Within rev-vdW-DF2, AuGeY (P6_3mc) is found to have a volume of 21 A^3/atom. Experiment gives AuGeY (P63mc) a volume of 20.52 Å³/atom (diffraction).
BiISe (Pnma) was studied in OFR2, where its heat of formation equals -0.5 eV per atom. In the lab, BiISe (Pnma) shows a formation enthalpy of -103 kJ/mol (at 298 K, by electromotive force measurements).
Li2O4W (R-3) was studied in r2SCAN0, where its computed band gap E_g equals 8.0 eV. When it is measured, the optical gap is 3.5 eV (indirect allowed Tauc fit, UV-Vis Kubelka-Munk Tauc plot).
Within r2SCAN0, chalcopyrite CuGaSe2 (I-42d) is found to have a computed minimum direct energy gap of 2.38 eV. Experiment gives it a band gap of 1.68 eV (chalcopyrite).